Calculated properties

PBE gives AlIn5P2As3Sb in P1 a bulk modulus of 52 GPa. PET-OMat-S (machine-learned potential) predicts that Sc2Hf5ZrN2 in Amm2 has a bulk modulus of 110 GPa. SevenNet-l3i5 (machine-learned potential) gives Zr2NbCN2 in Imm2 a bulk modulus of 238 GPa. PET-OMat-S+D3(BJ) (machine-learned potential) gives Sc9AlIn2N12 in C2/m a bulk modulus of 207 GPa. r2SCAN+D3(BJ) predicts that ScInN2 in P3m1 has a bulk modulus of 145 GPa. r2SCAN predicts that L12 Pd3Au has a bulk modulus of 178 GPa. PET-OMat-S (machine-learned potential) predicts that MnSiSb2 in P3m1 has a bulk modulus of 35 GPa. PET-OMAD-S (machine-learned potential) predicts that tungsten trioxide in Cmcm has a bulk modulus of 165 GPa. Measurements on WO3 (P21/c) find a bulk modulus of 27 GPa. SevenNet-0 (machine-learned potential) predicts that LaYP2O8 in I-4m2 has a bulk modulus of 117 GPa. MACE-MPA-0 (machine-learned potential) gives Sc5InN6 in P-3m1 a bulk modulus of 184 GPa. PBEsol predicts that rock salt scandium nitride has a bulk modulus of 214 GPa. Measurements on it find a bulk modulus of 221 GPa (powder, synchrotron XRD in a diamond anvil cell to 53.9 GPa). SevenNet-l3i5 (machine-learned potential) predicts that InGa2Al2Sb2As3 in Cm has a bulk modulus of 52 GPa.